Computed values

* YCo2Ni2B (C222): DFT-PBEsol (remark: doubtful) D(E) averaged from about 0.4 eV below to about 0.4 eV above E_F 1.000 states/eV per atom, electron spin polarization in an energy window around E_F -17.34 %, largest local spin magnetic moment μ_spin 0.259 μB
* tin monophosphide (I4mm, #107), (110) surface, 5.4-Å-thick slab: PET-MAD-S 1.6 (machine-learned potential) specific surface energy 0.43 J m-2
* ordered GaTe0.75Se0.25 (P3m1, #156): PBE+D3(BJ) unit-cell parameter a 4.014 Å, lattice parameter c 16.45 Å
* ScSb3Se2Te4 (Cm, #8), neutral Te monovacancy (site 3 of 4), 30-site supercell: PBE+D3(BJ) calculated HOMO-LUMO gap 0.190 eV
* In3P2As (P-3m1, #164): GFN1-xTB (tight binding) bulk elastic modulus 97 GPa
* Ni2HgPb (P-6m2, #187): DFT-r2SCAN (remark: doubtful: it includes the strain energy of another functional's geometry) E_f 0.07 eV atom⁻¹
* ordered Si0.5Ge2.5N4 (Cc, #9), neutral N monovacancy (site 5 of 8), 28-atom cell, μ_i = μ_i(pure element): PET-OMat-S+D3(BJ) (machine-learned potential) formation enthalpy 3.47 eV
* Ge2SbGaTe5 (P3m1), Pb substituting for Sb, 1 in 4: optB88-vdW (remark: doubtful: it includes the strain energy of another functional's geometry) ΔE_sub -0.35 eV
* Ga2AlSbAs2 (Imm2), (100) surface, 6.2 Å film: DFT-PBEsol average nearest-neighbor distance ⟨d_NN⟩ 2.501 Å, film thickness (nucleus to nucleus) 4.871 Å, closest atom–atom distance 2.456 Å
* Fe3Co (Cmmm, #65), (010) surface, 8.1-Å-thick slab: DFT-PBEsol work function φ 4.91 eV
* Pt2GeSi (Pmma): DFT-r2SCAN volume per atom 15.3 Å^3/atom
* Mn2NiZn (P4/mmm, #123), (110) surface, 8.3-Å-thick slab: PET-OMat-S (machine-learned potential) specific surface energy 1.56 J m-2
* WMoSe3Te (Pmn21, #31): optB88-vdW (remark: doubtful) electron effective mass m* 0.48 mₑ
* PtCu3 (C2/m), (010) surface, 5.4 Å film: r2SCAN+rVV10 D(E) averaged from about 0.2 eV below to about 0.2 eV above E_F 0.338 states/eV per atom
* tantalum(IV) sulfide (R-3m, #166), 2D sheet, 1L: LDA+SOC D(E) averaged from about 0.2 eV below to about 0.2 eV above E_F 0.529 states/eV per atom
* Au6Cu (R-3m, #166), (11-20) surface, 4.4-Å-thick slab: EAM (force field) specific surface energy 1.65 J m-2
* Hf3C2N (I4/mmm), Nb substituting for Hf (next to 2 C and 4 N), 1 in 15: DFT-PBEsol ΔE_sub 1.33 eV
* ordered Cd0.5Hg0.5Br2 (C2/m, #12): PBEsol+D3(BJ) electron effective mass m* 0.27 mₑ
* ScVGe4 (F222, #22), (110) surface, 4.4-Å-thick slab: DFT (LDA) (remark: doubtful: it includes the strain energy of another functional's geometry) specific surface energy 1.21 J m-2
* SnGe2O6 (C2/c, #15): DFT-PBEsol E_f -1.64 eV atom⁻¹
* 2H-elemental silver, (10-10) surface, 4.9-Å-thick slab: EAM (force field) specific surface energy 0.65 J m-2 [experimental value: Ag (Fm-3m): mean surface energy = 1.14 J/m² (crystal-vapor)]
* KNaSe (Pnma, #62), (001) surface, 8.8-Å-thick slab: HSE06@PBE ionization potential (IP) 3.98 eV
* ordered Mg0.8Cd0.2O (Immm, #71): DFT (LDA) direction-averaged hole mass m_h (harmonic mean) 1.753 mₑ, Hill shear modulus 104.8 GPa, Hill-averaged Young's modulus 260.7 GPa, Hill-averaged Poisson ratio 0.244, longitudinal sound speed in the polycrystalline material 7.967 km s⁻¹
* Al5PAs3Sb (Imm2, #44), (010) surface, 4.1-Å-thick slab: PBE+D3(BJ) (remark: doubtful: it includes the strain energy of another functional's geometry) specific surface energy 0.78 J m-2
* AlZr (P-6m2, #187), (11-20) surface, 10.8-Å-thick slab: DFT-PBE average nearest-neighbor distance ⟨d_NN⟩ 2.872 Å, film thickness (nucleus to nucleus) 9.128 Å, closest atom–atom distance 2.772 Å
* Zr2Ti2NbN5 (Immm, #71), (010) surface, 4.4-Å-thick slab: DFT-PBEsol work function φ 2.77 eV
* hexagonal close-packed titanium, (0001) surface, 11.6-Å-thick slab: DFT-PBEsol work function φ 4.56 eV [experimental value: work function = 4.45 eV ((0001) face)]
* ordered Ga0.6Al0.4P (R3m, #160), (11-20) surface, 3.9-Å-thick slab: PET-OMAD-S (machine-learned potential) specific surface energy 0.77 J m-2
* lanthanum orthoniobate (I41/a, #88): DFT-PBE volume per atom 14.4 Å^3/atom [experimental value: LaNbO4 (C2/c): volume = 13.85 Å³/atom (diffraction)]
* wurtzite GaAs (P63mc), neutral Ga-on-As antisite, 36-atom cell, As-rich: rSCAN (remark: doubtful: it includes the strain energy of another functional's geometry) formation enthalpy 3.20 eV
* LaNiSi2 (Cmcm, #63), (001) surface, 6.1-Å-thick slab: PET-OMat-S (machine-learned potential) specific surface energy 1.28 J m-2
* antiferrodistortive strontium titanium oxide, neutral Ti monovacancy, 40-site supercell: DFT-PBEsol (remark: doubtful: the moment doesn't fit the electron count, so bands are partly filled on this k-mesh) total spin magnetic moment of the cell 2.503 μB, largest local spin magnetic moment μ_spin 0.353 μB